DFT results

Crystal	Space group	Case	Functional	Remark	Result	lab value
ordered Sn0.0625Si0.4375Ge0.5	P-4m2, No. 115	-	PET-OMAD-S (machine-learned potential)	-	K_0 72 GPa	-
ScNbO4	P21/c, No. 14	-	MACE-MPA-0 (machine-learned potential)	-	K_0 197 GPa	-
2H-BaCoO3	P63/mmc, No. 194	+2% biaxial strain parallel to (0001), zero out-of-plane strain	DFT (PBEsol)	-	net magnetization 0.20 μ_B/atom	-
ZrWC	P3m1, No. 156	-2.25% biaxial strain parallel to (11-20), zero out-of-plane strain	RPBE	-	electronic density of states near the Fermi level (within about 0.2 eV) 0.560 states/eV per atom; average band velocity magnitude at E_F 2.263 10⁵ m/s	-
Ga3NSe3	P-62m, No. 189	-	PBE+D3(BJ)	-	unit-cell parameter a 7.806 Å; cell parameter along the c axis 3.710 Å; ρ_calc 3.903 g/cm3; ⟨d_NN⟩ 2.058 Å; shortest Ga nearest-neighbour distance 1.849 Å; largest Ga–ligand distance in the first coordination shell 1.849 Å	-
Mg3Cd2Zn3O8	P3m1	-3% uniaxial strain along [1-100]	DFT (PBE)	-	calculated E_g 0.62 eV	-
B2 ZrRu	Pm-3m	-	DFT (PBE)	-	formation energy from the elements -0.64 eV/atom	formation enthalpy -0.712 eV/atom (calorimetry)
Fe5Co3Ni2	P4/mmm, No. 123	-	DFT (PBEsol)	-	electronic density of states near the Fermi level (within about 0.2 eV) 0.975 states/eV per atom; spin polarisation near the Fermi level -70.78 %; largest local spin magnetic moment μ_spin 2.741 Bohr magnetons	-
LuScSi2O7	C2, No. 5	-	DFT (PBE)	-	electron effective mass 2.42 m_e	-
FePdNi	Imm2	-2% uniaxial strain along [010]	DFT (PBEsol)	-	electronic density of states near the Fermi level (within about 0.2 eV) 0.714 states/eV per atom; average band velocity magnitude at E_F 3.721 10⁵ m/s; spin polarisation near the Fermi level -56.41 %; largest local spin magnetic moment μ_spin 2.865 Bohr magnetons; strain energy per atom 1.291 meV atom⁻¹; σ_uniaxial (tensile > 0) -1.520 GPa	-
ordered NbAs0.5P0.5	Imm2, No. 44	(001) in-plane biaxial strain of -2.25%	DFT (PBE)	-	electronic density of states near the Fermi level (within about 0.2 eV) 0.195 states/eV per atom	-
Au2ClBr	Amm2	-	DFT (PBEsol)	-	electronic density of states near the Fermi level (within about 0.2 eV) 0.201 states/eV per atom; average band velocity magnitude at E_F 3.680 10⁵ m/s	-
ordered W0.5Mo0.5S1.25Se0.75	-	sheet, uniaxial ΔL/L_0 = +3.6% along the in-plane direction orthogonal to a shortest lattice vector	GFN1-xTB (tight binding)	-	electron effective mass 0.50 m_e	-
β-Ga2O3	-	-	DFT (PBEsol)	-	calculated E_g 1.94 eV	band gap 4.9 eV (monoclinic)
CsRbSnBr6	F-43m, No. 216	-	DFT (PBE)	-	direction-averaged optical dielectric constant 3.275; n_avg (long-wavelength limit, mean over directions) 1.810; double refraction (n_e − n_o) 0.000	-
ordered Ge0.25Si0.75	R3m, No. 160	ε_[0001] = +2.4%, uniaxial	DFT (PBEsol)	-	calculated E_g 0.28 eV	-
hcp Co	P63/mmc	-0.8% biaxial strain in the (0001) plane	r2SCAN meta-GGA	-	electronic density of states near the Fermi level (within about 0.2 eV) 0.782 states/eV per atom; average band velocity magnitude at E_F 3.644 10⁵ m/s; spin polarisation near the Fermi level -68.89 %; largest local spin magnetic moment μ_spin 1.896 Bohr magnetons; strain energy per atom 2.270 meV atom⁻¹; avg. in-plane stress (+ = tension) -4.272 GPa	unstrained Co (P63/mmc): ordered moment 1.72 μB (for Co, 0 K, neutron diffraction)
CdHgZnSe3	Cm, No. 8	-	PET-OMAD-S (machine-learned potential)	-	K_0 55 GPa	-
Rb2S3	Cmc21, No. 36	with the lattice vectors of K2S3	DFT (PBEsol)	-	electron effective mass 0.52 m_e	-
CdI2-type SnSe2	-	(0001) in-plane biaxial strain of +2.4%	PET-OMAD-S+D3(BJ) (machine-learned potential)	doubtful: it relaxed to a cell whose proportions differ from the given one's by over 8%; without LO-TO splitting	highest phonon wavenumber at q = 0 (without LO–TO splitting) 216 cm^-1	-
CoNi2Si	Fm-3m, No. 225	-	DFT (PBE)	-	calculated E_g 0.00 eV	-
TaW6	C2/m, No. 12	-3.6% biaxial strain parallel to (001), zero out-of-plane strain	GFN1-xTB (tight binding)	-	strain energy per atom 117.6 meV atom⁻¹; avg. in-plane stress (+ = tension) -35.44 GPa	-
In2GaAs3	Imm2	-1% biaxial strain in the (001) plane	DFT (PBE)	-	strain energy per atom 1.566 meV atom⁻¹; avg. in-plane stress (+ = tension) -0.826 GPa	-
hexagonal diamond Sn	-	-	GFN1-xTB (tight binding)	-	lowest zone-centre optic mode frequency (negative when imaginary) 22.20 cm^-1	-
ordered WSe1.5Te0.5	-	sheet, uniaxial ΔL/L_0 = +2.25% along the in-plane direction orthogonal to a shortest lattice vector	DFT (PBE)	doubtful	EA 3.91 eV	-
Rb2Fe3ZnF12	C2/m	-	r2SCAN meta-GGA	-	largest local spin magnetic moment μ_spin 4.210 Bohr magnetons	-
TaNbCo6	P4/mmm	+4.5% uniaxial strain along [001]	rSCAN	-	calculated E_g 0.00 eV	-
ordered PbHf0.5Ti0.5O3	I4/m, No. 87	-	HSE06 hybrid DFT	doubtful: the step to a band edge, which was taken from another method's bands, may not hold here	calculated min. direct gap 3.755 eV	-
CoRh	P-6m2, No. 187	-	MACE-MPA-0 (machine-learned potential)	-	formation energy from the elements 0.05 eV/atom	-
Zr2Ta3N5	I4/mmm, No. 139	-	AM05	-	calculated E_g 0.00 eV	-
PbMgSeTe	P3m1	-	DFT (PBE)	-	electron effective mass 0.39 m_e	-
Mn6RuPtC2	P4/mmm, No. 123	-	DFT (PBEsol)	doubtful	unit-cell parameter a 3.751 Å; cell parameter along the c axis 7.724 Å; ρ_calc 9.928 g/cm3; ⟨d_NN⟩ 2.039 Å	-